CoNiSn (P63/mmc): calculated and measured properties

### Volume
| source | value | notes |
|---|---|---|
| DFT-r2SCAN | 13.82 Å³/atom | calculated |
| r2SCAN+rVV10 | 13.58 Å³/atom | calculated |
| lab | 12.76 Å³/atom | diffraction |